Relaxed structures from a DFT study of interstitial Ru in PbS (Fm-3m)

They can include metastable forms and reference structures, such as a clean host or a free molecule. Learned potentials proposed many of the starting structures, and made any amorphous part.

A periodic cell (Pb27RuS27, atomic moments summing to 1.7 μB), relaxed in r2SCAN+rVV10 with forces of up to 0.11 eV/Å left:
55
Lattice="8.9129 0 -8.9129 0 8.9129 -8.9129 8.9129 8.9129 0" pbc="T T T"
Pb 8.922 8.836 -17.696
S 14.726 14.909 -14.968
S 8.825 8.911 -14.872
S 11.78 11.865 -14.943
Pb 14.821 11.934 -14.884
Pb 17.792 14.869 -14.879
Pb 8.912 11.88 -14.764
Ru 16.881 12.839 -12.828
S 5.915 8.92 -11.959
S 8.929 5.874 -11.857
Pb 3.093 8.843 -11.87
S 11.842 8.876 -11.935
S 14.904 11.84 -11.947
Pb 6.029 11.886 -11.876
S 11.835 14.841 -11.949
Pb 14.831 14.87 -11.912
Pb 8.964 8.859 -11.829
S 9 11.77 -11.795
Pb 11.917 11.858 -11.835
Pb 8.944 14.78 -11.848
S 5.878 5.94 -8.994
S 11.815 5.883 -8.972
S 2.91 8.851 -8.962
S 14.797 8.886 -8.983
S 11.789 11.835 -8.996
S 5.842 11.87 -9.005
S 8.836 14.835 -8.955
Pb 5.937 2.981 -8.888
Pb 2.989 5.93 -8.89
Pb 8.891 5.908 -8.869
Pb 14.826 5.952 -8.932
Pb 5.969 8.899 -8.878
S 8.849 8.871 -8.948
Pb 11.901 8.881 -8.886
Pb 8.956 11.857 -8.876
Pb 3.046 11.857 -8.831
S 8.716 2.971 -8.656
Pb 5.926 0.035 -5.951
S 5.841 2.975 -6.028
S 2.879 5.935 -5.993
S 8.823 5.957 -5.956
Pb 11.853 5.951 -5.964
S 5.868 8.905 -6.002
S 11.803 8.882 -5.988
Pb 2.986 2.98 -5.938
Pb 5.936 5.946 -5.943
Pb 2.997 8.898 -5.909
Pb 8.91 8.894 -5.888
S 8.837 11.829 -5.892
S 3.229 2.982 -3.156
Pb 3.007 5.909 -2.986
S 5.914 5.969 -3.047
S 8.836 8.704 -3.034
Pb 5.99 8.902 -2.967
Pb 0.583 2.47 -2.389

A periodic cell (Pb27RuS27, charge +2), relaxed in r2SCAN+rVV10 with forces of up to 0.27 eV/Å left:
55
Lattice="8.9129 0 -8.9129 0 8.9129 -8.9129 8.9129 8.9129 0" pbc="T T T"
Pb 8.912 8.839 -17.693
Pb 14.703 11.922 -15.003
S 14.699 14.871 -15
S 8.783 8.918 -14.859
S 11.763 11.872 -14.937
Pb 17.763 14.981 -14.94
Pb 8.89 11.882 -14.751
Ru 16.936 12.844 -12.768
S 5.928 8.928 -12.003
S 15.082 11.857 -12.002
Pb 3.096 8.841 -11.879
S 11.848 8.888 -11.93
Pb 6.043 11.888 -11.901
S 11.863 14.822 -11.946
Pb 14.76 14.984 -11.939
S 8.97 5.731 -11.814
Pb 8.984 8.876 -11.805
Pb 11.893 11.836 -11.83
Pb 8.961 14.798 -11.826
S 9.088 11.734 -11.707
S 5.89 5.929 -9.052
S 11.815 5.884 -8.969
Pb 14.81 5.974 -8.953
S 2.91 8.868 -8.962
S 14.807 8.903 -9.024
S 11.793 11.849 -8.991
S 5.85 11.875 -9.023
Pb 5.923 2.991 -8.884
Pb 2.996 5.939 -8.886
Pb 5.962 8.89 -8.89
S 8.856 8.885 -8.938
Pb 11.896 8.888 -8.892
Pb 8.96 11.839 -8.9
S 8.841 14.82 -8.921
Pb 8.899 5.926 -8.799
Pb 3.04 11.863 -8.84
S 8.704 2.999 -8.596
S 5.806 2.973 -6.066
Pb 2.994 2.988 -5.954
S 2.821 5.924 -5.984
Pb 5.902 5.968 -5.974
Pb 11.835 5.972 -5.978
S 5.836 8.896 -6.039
S 11.763 8.9 -5.978
Pb 14.805 8.946 -5.982
S 8.781 5.939 -5.926
Pb 8.899 8.843 -5.869
Pb 2.987 8.889 -5.917
S 8.781 11.845 -5.709
S 3.287 3.006 -3.171
S 5.945 5.95 -3.092
Pb 3.077 5.927 -2.979
S 8.841 8.662 -3.032
Pb 6.007 8.85 -2.978
Pb 0.652 2.397 -2.318

A periodic cell (Pb27RuS27, charge +1, atomic moments summing to 0.8 μB), relaxed in r2SCAN+rVV10 with forces of up to 0.14 eV/Å left:
55
Lattice="8.9129 0 -8.9129 0 8.9129 -8.9129 8.9129 8.9129 0" pbc="T T T"
Pb 8.914 8.846 -17.696
S 14.695 14.887 -14.99
S 8.787 8.847 -14.858
S 11.749 11.861 -14.942
Pb 14.759 11.921 -14.944
Pb 17.769 14.928 -14.936
Pb 8.896 11.872 -14.759
Ru 17.058 12.906 -12.832
S 15.144 11.91 -12.062
S 5.912 8.924 -11.982
Pb 3.095 8.847 -11.867
S 11.839 8.882 -11.936
Pb 6.043 11.889 -11.889
S 11.832 14.849 -11.948
Pb 14.799 14.91 -11.932
Pb 8.973 8.865 -11.806
Pb 11.919 11.85 -11.825
Pb 8.945 14.8 -11.827
S 8.929 5.87 -11.747
S 9.121 11.777 -11.741
S 5.884 5.937 -9.027
S 11.812 5.876 -8.971
S 2.903 8.853 -8.962
S 14.794 8.888 -9.005
S 11.786 11.839 -8.991
S 5.843 11.865 -9.033
Pb 5.932 2.992 -8.914
Pb 3 5.936 -8.89
Pb 14.802 5.964 -8.937
Pb 5.964 8.889 -8.889
S 8.843 8.871 -8.931
Pb 11.895 8.889 -8.887
Pb 8.948 11.851 -8.882
S 8.831 14.828 -8.897
Pb 8.908 5.914 -8.821
Pb 3.043 11.856 -8.832
S 8.695 2.967 -8.623
S 5.793 2.969 -6.079
S 2.821 5.929 -5.989
Pb 5.916 5.952 -5.957
Pb 11.846 5.957 -5.97
S 5.834 8.895 -6.026
S 11.773 8.883 -5.983
Pb 14.807 8.936 -5.97
Pb 11.878 11.9 -5.956
S 8.782 5.882 -5.89
Pb 8.894 8.846 -5.864
Pb 2.986 8.894 -5.911
S 8.738 11.738 -5.81
S 3.296 3.01 -3.183
S 5.914 5.979 -3.077
Pb 3.036 5.926 -2.978
S 8.827 8.706 -3.017
Pb 6.001 8.903 -2.979
Pb 0.65 2.462 -2.352

A periodic cell (Pb27RuS27, charge +1, atomic moments summing to 0.9 μB), relaxed in r2SCAN+rVV10:
55
Lattice="8.9129 0 -8.9129 0 8.9129 -8.9129 8.9129 8.9129 0" pbc="T T T"
Pb 14.858 14.878 -17.792
S 11.749 12.158 -14.992
Pb 11.836 8.926 -14.906
Pb 17.78 14.878 -14.873
S 8.906 8.924 -14.842
Pb 14.822 17.796 -14.85
S 14.712 14.752 -14.708
Ru 13.38 12.912 -13.357
S 12.032 14.763 -12.019
S 9.053 5.944 -11.888
Pb 8.886 8.846 -11.899
S 11.892 8.826 -11.865
Pb 14.873 8.926 -11.863
S 5.963 9.113 -11.865
S 9.005 11.874 -11.869
Pb 8.945 14.881 -11.878
Pb 11.888 17.796 -11.916
Pb 6 6.061 -11.826
Pb 11.71 11.601 -11.714
S 15.008 12.151 -11.736
S 11.889 5.941 -9.035
S 11.876 11.872 -8.995
Pb 11.866 14.88 -8.961
Pb 5.935 2.988 -8.902
S 8.917 3.003 -8.909
Pb 11.882 2.993 -8.926
Pb 8.906 5.927 -8.92
Pb 5.926 8.848 -8.94
Pb 11.867 8.839 -8.911
S 2.985 8.922 -8.921
S 8.923 8.942 -8.903
S 14.863 8.922 -8.88
Pb 8.909 11.882 -8.915
S 8.917 14.876 -8.91
S 5.94 5.943 -8.778
S 5.957 11.874 -8.83
Pb 6.113 11.598 -6.117
S 2.86 6.102 -6.048
Pb 11.814 6.06 -6.01
Pb 8.914 8.84 -5.957
S 5.867 2.931 -5.862
Pb 2.973 2.986 -5.94
Pb 8.902 2.993 -5.944
Pb 5.9 5.901 -5.912
S 8.787 5.943 -5.938
S 5.962 8.819 -5.935
S 11.888 9.107 -5.938
S 8.837 11.876 -5.95
S 3.057 2.937 -3.049
Pb 0.013 2.989 -2.98
Pb 5.931 2.989 -2.983
Pb 3.003 5.903 -3.011
S 8.948 8.923 -2.965
S 6.063 6.107 -2.852
Pb 8.898 8.909 -0.015

A periodic cell (Pb64RuS64, charge +4, atomic moments summing to 1.7 μB), relaxed in r2SCAN+rVV10:
129
Lattice="-11.8838 0 11.8838 0 11.8838 11.8838 -11.8838 11.8838 0" pbc="T T T"
Pb -2.966 2.968 0.005
Pb -5.93 5.974 0.067
S -8.912 8.916 2.858
Pb -2.978 0.005 2.974
S -2.977 2.981 2.975
Pb -0.007 2.968 2.964
Pb -8.933 5.943 3.001
S -5.945 5.944 3.01
Pb -5.944 8.924 2.984
S -11.892 11.888 2.962
S -5.948 2.896 5.944
Pb -11.854 5.942 5.921
S -3.012 5.946 5.943
S -8.97 6.028 5.884
Pb -5.926 5.964 5.921
Pb -0.067 5.975 5.928
Pb -14.867 8.921 5.949
S -11.998 8.916 5.942
Pb -8.947 8.934 5.908
Pb -2.989 8.923 5.939
Pb -5.938 11.829 5.935
Pb -11.906 11.896 5.917
S -8.921 11.959 5.933
Pb -14.847 14.838 5.926
Pb -8.938 14.81 5.917
S -11.878 14.884 5.941
Pb -5.962 0.064 5.958
S -6.029 8.869 6.024
S -14.871 11.882 5.956
S -8.83 8.869 8.827
Pb -8.896 0.064 8.892
S -8.91 2.896 8.907
Pb -5.93 2.999 8.924
S -11.845 5.945 8.91
Pb -3.001 5.943 8.93
Pb -14.788 5.974 8.924
Pb -8.933 5.964 8.93
S -14.74 8.937 8.91
Pb -11.87 8.924 8.911
Pb -5.914 8.932 8.94
S -2.86 8.916 8.911
Pb -8.92 11.828 8.916
Pb -14.81 11.933 8.916
S -11.869 11.875 8.902
S -17.808 12.037 8.93
S -5.933 11.96 8.921
Pb -11.943 14.77 8.911
S -8.934 14.771 8.93
Pb -5.92 14.809 8.933
S -14.854 14.883 8.911
S -11.806 17.806 8.915
S -5.884 6.029 8.97
Pb -17.637 9.171 9.1
Pb -9.154 17.487 9.152
S -8.911 5.944 11.842
S -8.917 17.806 11.806
Pb -11.881 0.005 11.876
S -11.879 2.981 11.877
Pb -11.89 5.934 11.888
Pb -5.924 5.944 11.853
S -14.867 5.952 11.871
Pb -20.789 8.92 11.871
Pb -14.817 8.925 11.92
S -11.883 8.907 11.881
Pb -8.915 8.923 11.866
S -20.782 11.881 11.867
Pb -17.822 11.933 11.928
S -14.85 11.888 11.888
Pb -11.896 11.886 11.892
S -8.904 11.875 11.868
Pb -5.921 11.896 11.902
S -2.965 11.888 11.889
Pb -20.812 14.838 11.892
Pb -14.841 14.836 11.898
Pb -8.914 14.77 11.94
S -17.827 14.883 11.884
S -11.882 14.857 11.88
S -5.943 14.883 11.874
S -14.86 17.83 11.877
Pb -11.935 17.824 11.933
Pb -14.832 20.822 11.905
S -11.874 20.79 11.873
S -17.828 8.938 11.996
S -5.943 8.916 11.993
S -8.911 8.939 14.739
Pb -14.85 5.934 14.848
Pb -8.927 5.976 14.787
Pb -11.926 8.926 14.813
Pb -20.821 11.896 14.832
Pb -14.847 11.886 14.842
S -11.891 11.889 14.848
Pb -8.92 11.932 14.807
Pb -17.828 14.77 14.795
Pb -11.901 14.835 14.837
Pb -5.93 14.838 14.844
Pb -14.805 17.824 14.803
Pb -11.91 20.822 14.829
S -11.873 5.952 14.866
S -14.857 8.907 14.854
Pb -5.953 8.921 14.863
S -17.836 11.874 14.869
S -5.959 11.88 14.871
S -20.798 14.885 14.861
S -14.858 14.857 14.855
S -8.914 14.883 14.85
S -17.823 17.804 14.933
S -11.88 17.83 14.859
S -14.865 20.79 14.863
Pb -9.105 9.167 17.634
Pb -17.586 17.487 17.585
S -12.002 8.938 17.826
S -14.87 11.877 17.834
Pb -11.931 11.932 17.818
S -8.93 12.034 17.808
S -17.809 14.771 17.803
Pb -14.799 14.771 17.824
S -11.888 14.882 17.824
Pb -8.928 14.882 17.81
S -14.932 17.808 17.821
S -20.865 18.065 17.757
S -18.105 20.516 18.099
Ru -19.311 18.811 19.312
S -20.52 20.516 20.521
Pb -11.876 8.921 20.786
Pb -14.836 11.896 20.817
S -11.867 11.881 20.78
Pb -11.894 14.838 20.809
S -14.863 14.883 20.795
S -17.757 18.072 20.866

A periodic cell (Pb64RuS64, charge +2), relaxed in r2SCAN+rVV10:
129
Lattice="-11.8838 0 11.8838 0 11.8838 11.8838 -11.8838 11.8838 0" pbc="T T T"
S -5.939 5.939 2.863
S -2.966 2.963 2.963
Pb -8.901 5.934 2.995
Pb -5.948 8.903 2.975
S -11.882 11.875 2.972
Pb -8.917 11.883 2.965
S -8.902 8.896 3.063
S -8.808 5.844 5.831
S -5.947 2.872 5.944
Pb -8.898 2.996 5.925
Pb -2.963 2.956 5.917
Pb -11.866 5.939 5.928
Pb -5.914 5.918 5.915
S -2.874 5.929 5.921
S -11.959 8.911 5.943
Pb -8.903 8.925 5.921
Pb -3.02 8.911 5.936
S -8.898 11.79 5.944
S -14.85 11.865 5.944
Pb -11.895 11.887 5.923
Pb -5.952 11.877 5.947
S -11.882 14.865 5.936
S -5.964 8.84 6.027
Pb -14.819 8.892 5.955
S -5.962 6.015 8.825
Pb -5.951 2.977 8.898
S -8.902 3.06 8.899
S -11.956 5.942 8.91
Pb -8.897 5.927 8.917
Pb -3.023 5.941 8.905
Pb -14.819 5.96 8.884
S -14.694 8.922 8.926
Pb -11.869 8.915 8.909
Pb -5.915 8.931 8.929
S -2.88 8.924 8.93
Pb -20.755 11.902 8.917
Pb -14.831 11.903 8.904
S -11.87 11.884 8.907
Pb -8.901 11.855 8.913
S -17.809 11.991 8.898
S -5.947 11.979 8.904
Pb -11.967 14.797 8.907
S -14.856 14.865 8.905
S -8.929 14.985 8.912
S -11.953 17.802 8.933
Pb -17.679 9.019 9.014
S -8.81 9.007 9.012
Pb -9.225 17.643 9.086
S -8.932 17.827 11.741
S -8.908 5.957 11.774
Pb -11.882 0.002 11.88
S -11.882 2.976 11.875
Pb -8.915 2.97 11.872
Pb -11.891 5.931 11.88
Pb -5.944 5.95 11.869
S -14.855 5.95 11.855
Pb -20.762 8.925 11.898
Pb -14.832 8.911 11.9
S -11.862 8.912 11.886
Pb -8.906 8.92 11.851
Pb -2.966 8.93 11.893
S -20.791 11.889 11.875
Pb -17.827 11.911 11.907
S -14.852 11.887 11.88
Pb -11.902 11.892 11.885
S -8.909 11.892 11.877
Pb -5.923 11.898 11.894
S -2.966 11.889 11.882
S -17.828 14.848 11.889
Pb -14.866 14.847 11.885
Pb -8.915 14.808 11.92
S -11.885 14.855 11.882
S -5.947 14.856 11.883
S -14.858 17.832 11.862
Pb -11.961 17.827 11.928
S -11.875 20.8 11.877
S -17.802 8.904 12.002
S -5.936 8.913 11.986
S -17.804 17.83 14.732
Pb -11.884 2.966 14.845
Pb -14.847 5.923 14.832
Pb -11.967 8.91 14.795
S -17.828 11.886 14.846
Pb -14.866 11.891 14.839
Pb -8.916 11.925 14.805
Pb -17.826 14.829 14.821
S -14.852 14.848 14.849
Pb -11.902 14.843 14.842
Pb -5.922 14.842 14.834
Pb -20.756 17.815 14.826
Pb -14.832 17.826 14.829
Pb -11.891 20.807 14.843
S -11.873 5.936 14.865
S -14.859 8.905 14.87
S -11.885 11.88 14.85
S -5.947 11.879 14.851
Pb -2.977 11.877 14.853
S -20.792 14.846 14.851
S -8.911 14.843 14.85
S -11.863 17.824 14.85
Pb -17.818 20.781 14.882
S -14.849 20.785 14.874
S -8.931 8.909 14.984
Pb -9.214 9.087 17.644
S -20.558 17.686 17.675
Pb -17.674 17.719 17.714
Pb -11.877 5.92 17.795
S -11.948 8.934 17.807
S -8.928 11.749 17.816
S -14.856 11.871 17.824
Pb -11.968 11.938 17.818
S -17.81 14.746 17.835
Pb -20.758 14.834 17.807
Pb -14.828 14.836 17.818
S -11.868 14.852 17.824
S -14.687 17.817 17.809
Pb -17.829 23.726 17.841
S -18.04 20.587 18.041
Ru -19.786 19.308 19.308
S -18.045 18.033 20.577
Pb -14.846 11.896 20.806
S -11.881 11.873 20.795
Pb -11.893 14.847 20.802
Pb -17.826 14.894 20.772
S -14.851 14.87 20.786
Pb -23.761 20.815 20.815
S -20.563 20.929 20.938
Pb -17.815 17.842 23.728
Pb -14.858 14.859 23.755

A periodic cell (Pb64RuS64, charge +4, atomic moments summing to 1.6 μB), relaxed in r2SCAN+rVV10:
129
Lattice="-11.8838 0 11.8838 0 11.8838 11.8838 -11.8838 11.8838 0" pbc="T T T"
Pb -2.967 2.973 0.004
Pb -5.935 5.966 0.062
S -8.918 8.919 2.859
Pb -2.974 0.005 2.971
S -2.976 2.974 2.973
Pb -0.006 2.973 2.965
Pb -8.93 5.945 3.001
S -5.947 5.948 3.022
Pb -5.946 8.92 2.978
S -11.891 11.89 2.964
S -5.947 2.881 5.943
Pb -8.923 3 5.932
Pb -2.963 2.962 5.925
Pb -11.854 5.946 5.924
S -8.97 6.027 5.884
Pb -5.93 5.961 5.926
S -3.024 5.951 5.944
Pb -0.065 5.966 5.932
S -11.997 8.919 5.935
Pb -8.931 8.932 5.923
Pb -2.983 8.92 5.942
Pb -5.944 11.831 5.94
S -14.874 11.888 5.949
Pb -11.91 11.893 5.917
S -8.927 11.964 5.927
Pb -8.938 14.821 5.917
S -11.877 14.869 5.939
Pb -5.965 0.058 5.96
Pb -14.863 8.922 5.951
S -6.018 8.874 6.013
S -8.842 8.873 8.839
Pb -8.893 0.057 8.889
S -8.912 2.881 8.909
Pb -5.935 3.003 8.919
S -11.834 5.947 8.908
Pb -3.004 5.945 8.927
Pb -14.794 5.966 8.92
Pb -8.928 5.96 8.925
S -14.744 8.933 8.91
Pb -11.877 8.92 8.906
Pb -5.928 8.933 8.926
S -2.86 8.918 8.916
Pb -8.913 11.83 8.909
Pb -14.814 11.926 8.911
S -11.866 11.877 8.903
S -17.81 12.049 8.927
S -5.929 11.966 8.925
Pb -11.944 14.773 8.909
S -8.933 14.768 8.931
Pb -5.919 14.819 8.936
S -14.858 14.877 8.91
S -11.811 17.806 8.921
S -5.887 6.03 8.968
Pb -17.654 9.166 9.087
Pb -9.143 17.502 9.142
S -8.909 5.948 11.832
S -8.922 17.806 11.81
Pb -11.884 0.004 11.881
S -11.88 2.974 11.878
Pb -11.894 5.935 11.892
Pb -5.926 5.946 11.851
S -14.873 5.952 11.865
Pb -20.785 8.921 11.875
Pb -14.815 8.92 11.923
S -11.883 8.911 11.88
Pb -8.911 8.92 11.873
S -20.789 11.886 11.864
Pb -17.826 11.927 11.924
S -14.851 11.89 11.887
Pb -11.897 11.883 11.893
S -8.906 11.877 11.865
Pb -5.92 11.893 11.905
S -2.965 11.89 11.889
Pb -20.812 14.844 11.892
Pb -14.842 14.84 11.896
Pb -8.912 14.772 11.942
S -17.828 14.878 11.88
S -11.883 14.855 11.881
S -5.941 14.87 11.874
S -14.86 17.835 11.877
Pb -11.938 17.822 11.936
Pb -14.837 20.825 11.901
S -11.881 20.792 11.879
S -17.827 8.935 11.995
S -5.938 8.919 11.994
S -8.913 8.933 14.742
Pb -14.847 5.935 14.845
Pb -8.923 5.966 14.793
Pb -11.928 8.921 14.81
Pb -20.821 11.892 14.829
Pb -14.845 11.883 14.842
S -11.889 11.89 14.849
Pb -8.914 11.926 14.81
Pb -17.828 14.774 14.795
Pb -11.899 14.839 14.838
Pb -5.927 14.845 14.843
Pb -14.802 17.823 14.8
Pb -11.904 20.825 14.834
S -11.867 5.953 14.871
S -14.856 8.911 14.854
Pb -5.955 8.923 14.86
S -17.836 11.877 14.871
S -5.952 11.886 14.873
S -20.799 14.869 14.86
S -14.856 14.855 14.853
S -8.912 14.877 14.855
S -17.818 17.807 14.927
S -11.879 17.835 14.859
S -14.858 20.792 14.856
Pb -17.595 17.501 17.593
Pb -9.089 9.165 17.651
S -20.874 18.072 17.75
S -12 8.934 17.825
S -14.873 11.878 17.833
Pb -11.928 11.926 17.823
S -8.928 12.047 17.808
S -17.809 14.768 17.806
Pb -14.797 14.773 17.825
S -11.883 14.878 17.826
S -14.928 17.808 17.817
S -18.09 20.512 18.087
Ru -19.31 18.832 19.309
S -20.532 20.508 20.53
Pb -11.879 8.922 20.782
Pb -14.833 11.893 20.818
S -11.865 11.886 20.787
Pb -11.895 14.843 20.81
S -14.864 14.87 20.797
S -17.75 18.073 20.872

A periodic cell (Pb64RuS64, atomic moments summing to 1.6 μB), relaxed in r2SCAN+rVV10:
129
Lattice="-11.8838 0 11.8838 0 11.8838 11.8838 -11.8838 11.8838 0" pbc="T T T"
Pb -5.938 5.939 0.003
Pb -5.946 2.95 3.007
S -2.958 2.95 2.983
Pb -8.889 5.938 2.98
Pb -2.964 5.933 2.977
S -5.939 5.971 2.988
Pb -11.857 8.895 3.001
S -8.893 8.909 2.98
Pb -5.925 8.895 3.003
S -11.906 11.884 2.991
Pb -14.758 11.874 3.066
Pb -8.901 2.971 5.948
Pb -2.97 2.977 5.949
S -2.963 5.946 5.943
S -8.907 5.95 5.94
S -11.877 8.914 5.948
S -5.938 8.907 5.92
S -14.834 11.884 5.919
S -8.904 11.899 5.914
S -11.892 14.858 5.934
S -5.941 2.978 5.966
Pb -11.869 5.939 5.956
Pb -5.936 5.937 5.952
Pb -14.824 8.895 5.968
Pb -8.893 8.913 5.954
Pb -2.962 8.917 5.957
Pb -17.819 11.888 6.05
Pb -11.865 11.885 5.96
Pb -5.938 11.892 5.957
Pb -11.876 2.972 8.924
S -8.923 2.987 8.902
Pb -14.845 5.938 8.936
S -11.885 5.95 8.918
Pb -8.902 5.945 8.923
S -5.936 5.926 8.919
S -14.845 8.909 8.932
Pb -11.87 8.913 8.932
S -8.907 8.929 8.919
Pb -5.941 8.892 8.948
S -2.958 8.907 8.94
Pb -20.772 11.89 8.937
S -11.91 11.899 8.92
Pb -8.934 11.912 8.89
Pb -17.82 14.844 8.937
S -14.87 14.856 8.919
Pb -11.896 14.873 8.905
S -8.961 14.908 8.865
Pb -14.85 17.828 8.917
S -11.888 17.838 8.917
Pb -17.813 8.907 8.959
S -17.821 11.889 9.024
Pb -14.833 11.884 8.955
S -5.919 11.867 8.999
Ru -6.871 12.837 10.951
S -6.027 8.661 11.798
S -2.694 11.973 11.785
Pb -14.818 2.951 11.879
S -11.86 2.978 11.884
Pb -11.873 5.938 11.888
S -8.906 5.928 11.889
S -14.838 5.972 11.886
S -17.84 8.843 11.869
Pb -20.749 8.907 11.895
Pb -14.821 8.895 11.9
S -11.905 8.908 11.887
Pb -8.877 8.892 11.884
Pb -23.658 11.889 11.89
S -20.684 11.889 11.887
Pb -17.797 11.865 11.911
S -14.77 11.907 11.862
Pb -11.866 11.892 11.887
S -8.825 11.868 11.905
Pb -20.772 14.845 11.889
S -17.823 14.762 11.886
Pb -14.831 14.827 11.892
S -5.919 14.795 11.907
S -11.916 14.851 11.873
Pb -8.938 14.892 11.864
Pb -17.818 17.734 11.89
S -14.827 17.85 11.888
Pb -11.863 17.815 11.887
S -8.894 17.866 11.876
Pb -14.756 20.713 11.899
S -11.898 20.782 11.889
Pb -5.367 11.33 12.457
S -20.79 14.855 14.84
S -8.908 14.853 14.843
S -11.883 5.946 14.862
S -14.836 8.901 14.874
Pb -11.868 8.916 14.863
S -8.885 8.907 14.867
Pb -20.753 11.883 14.876
S -17.846 11.906 14.939
Pb -14.818 11.877 14.89
S -11.912 11.886 14.865
Pb -8.882 11.895 14.887
Pb -17.816 14.827 14.877
S -14.846 14.843 14.863
Pb -11.874 14.843 14.862
Pb -23.759 14.861 14.855
Pb -20.792 17.828 14.858
S -17.821 17.849 14.882
Pb -14.824 17.808 14.885
S -11.876 17.824 14.861
S -14.821 20.77 14.888
Pb -17.81 20.713 14.952
S -6.04 11.972 15.13
S -11.882 8.913 17.827
S -14.844 11.887 17.797
Pb -11.871 11.885 17.837
S -8.916 11.888 17.846
S -17.836 14.849 17.793
Pb -14.847 14.843 17.835
Pb -20.803 14.873 17.813
S -11.888 14.858 17.821
Pb -23.763 17.832 17.83
S -20.792 17.838 17.82
Pb -17.821 17.815 17.845
S -14.848 17.824 17.833
Pb -20.796 20.803 17.836
S -17.82 20.781 17.811
Pb -14.821 11.895 20.826
S -11.862 11.888 20.793
Pb -17.844 14.892 20.77
S -14.866 14.853 20.801
Pb -20.805 17.85 20.788
S -17.832 17.865 20.816
Pb -23.756 20.803 20.797
S -20.791 20.817 20.802

A periodic cell (Pb64RuS64, charge +1, atomic moments summing to 0.9 μB), relaxed in r2SCAN+rVV10:
129
Lattice="-11.8838 0 11.8838 0 11.8838 11.8838 -11.8838 11.8838 0" pbc="T T T"
Pb -0.008 0.007 0.005
Pb -8.924 8.93 0.008
S -5.94 5.94 2.909
S -2.973 2.965 2.97
Pb -0.005 2.969 2.971
Pb -8.909 5.946 3.028
Pb -2.973 5.932 2.967
Pb -11.899 8.927 2.973
S -8.915 8.919 2.98
Pb -5.965 8.904 2.982
S -11.893 11.884 2.976
Pb -8.922 11.887 2.975
Pb -8.908 2.979 5.949
Pb -2.97 2.962 5.931
Pb -11.88 5.945 5.95
Pb -5.934 5.941 5.927
S -2.906 5.936 5.936
S -8.844 5.965 5.884
S -11.992 8.911 5.95
Pb -8.906 8.935 5.936
S -14.847 11.882 5.948
Pb -11.898 11.894 5.934
S -8.902 11.895 5.945
S -11.896 14.858 5.945
S -5.957 2.891 5.951
Pb -14.843 8.904 5.963
S -5.999 8.869 6.002
Pb -2.99 8.905 5.957
Pb -5.962 11.89 5.957
S -5.899 5.982 8.845
Pb -8.901 0.051 8.908
Pb -5.954 2.976 8.906
S -8.907 3.075 8.905
S -11.851 5.95 8.913
Pb -3.031 5.944 8.91
Pb -8.917 5.95 8.914
S -14.716 8.916 8.903
Pb -11.872 8.907 8.909
Pb -5.938 8.937 8.904
S -2.952 8.92 8.919
Pb -0.004 8.924 8.919
S -8.858 9.011 8.877
Pb -8.905 11.833 8.904
Pb -14.846 11.888 8.909
S -11.88 11.892 8.915
S -5.947 11.912 8.903
Pb -2.976 11.886 8.92
S -17.827 11.961 8.905
Pb -11.964 14.792 8.918
S -14.859 14.86 8.912
S -8.935 14.975 8.932
S -11.861 17.805 8.944
Pb -17.676 9.005 9.065
Pb -9.182 17.605 9.166
S -8.913 5.956 11.835
S -8.945 17.812 11.832
S -11.889 2.979 11.885
Pb -8.922 2.972 11.891
S -14.867 5.943 11.873
Pb -11.89 5.935 11.884
Pb -5.952 5.946 11.876
Pb -14.839 8.908 11.913
S -11.9 8.911 11.903
Pb -8.913 8.911 11.866
Pb -2.977 8.927 11.895
S -20.803 11.892 11.89
Pb -17.841 11.906 11.916
S -14.86 11.886 11.886
Pb -11.901 11.884 11.897
S -8.917 11.895 11.879
Pb -5.938 11.895 11.892
S -2.976 11.887 11.891
Pb -14.87 14.844 11.895
S -17.836 14.851 11.892
S -11.895 14.853 11.892
S -5.947 14.859 11.89
Pb -2.977 14.855 11.884
S -14.865 17.829 11.87
S -11.901 20.801 11.898
S -17.85 8.906 11.991
S -5.951 8.913 11.988
Pb -8.921 14.795 11.955
Pb -11.961 17.822 11.954
S -8.902 8.917 14.735
S -17.81 17.828 14.743
Pb -11.928 8.908 14.828
Pb -5.964 8.902 14.844
S -17.83 11.887 14.849
Pb -8.913 11.896 14.836
S -5.95 11.883 14.849
Pb -17.832 14.836 14.832
Pb -5.935 14.849 14.849
Pb -20.768 17.833 14.842
Pb -14.848 17.828 14.845
S -11.877 5.942 14.867
S -14.849 8.908 14.851
Pb -14.864 11.883 14.858
S -11.889 11.883 14.859
Pb -11.901 14.842 14.863
S -20.799 14.858 14.854
S -14.858 14.85 14.855
S -8.916 14.859 14.856
S -11.871 17.827 14.863
S -14.847 20.79 14.853
Pb -14.867 23.76 14.865
Pb -9.102 9.04 17.638
Pb -17.73 17.746 17.737
Pb -11.869 5.945 17.813
S -14.85 11.886 17.828
Pb -11.931 11.911 17.836
S -8.907 11.946 17.825
S -17.833 14.786 17.831
Pb -14.836 14.837 17.827
S -11.892 14.847 17.834
Pb -20.782 14.898 17.807
S -20.645 17.843 17.767
S -14.737 17.828 17.808
S -11.994 8.905 17.852
Pb -17.861 23.742 17.858
S -18.098 20.618 18.073
Ru -19.675 19.299 19.593
S -17.798 17.875 20.656
S -11.89 11.884 20.802
Pb -17.81 14.903 20.782
S -14.857 14.861 20.796
Pb -11.896 14.857 20.803
Pb -14.85 17.836 20.771
S -20.781 20.98 20.839
Pb -17.815 17.829 23.742
